DFT results

We ran DFT-r2SCAN on Ag2HgSnS2Se2 [Fmm2, no. 42] and found that its lattice constant a is 8.227 Å, its lattice constant b is 8.456 Å and its lattice constant c is 12.14 Å.
When CaAl2O4 [P21/m] is calculated with DFT-HSE06, the calculated widest gap near the Fermi level is 6.909 eV and the calculated gap between filled and empty levels is 6.909 eV.
When the Fe3Pd5(110) surface [P4/mmm, no. 123] (3.8 Å thick film) is calculated with DFT-PBEsol, the density of states within about 0.2 eV of the Fermi level is 0.989 states/eV per atom, the spin polarisation near the Fermi level is -65.75 % and the largest spin moment on one atom is 3.229 μB.
We ran r2SCAN+SOC on substitutional Sn on the Si site (SnSi) in BaAu3Si [P2_1/m, no. 11] (1/6 substitution) and found that its density of states within about 0.4 eV of the Fermi level is 0.356 states/eV per atom.
When open-framework silicon (Si24) [Cmcm, no. 63] is calculated with WC, the calculated band gap is 0.39 eV. In the lab, it shows a band gap of 1.29 eV (powder, optical absorption edge).
When La2RuFeSi4 [Amm2, no. 38] is calculated with DFT-PBEsol (remark: without LO-TO splitting), the highest zone-center phonon is 446 cm⁻¹.
When a neutral H interstitial (H_i) in D019 Mg3Y (24-atom supercell) is calculated with DFT-r2SCAN, the density of states within about 0.4 eV of the Fermi level is 0.641 states/eV per atom.
When the NaO2Cl(100) surface [C2/c, no. 15] (11.6 Å thick film) is calculated with DFT (LDA), the ionization energy is 5.34 eV.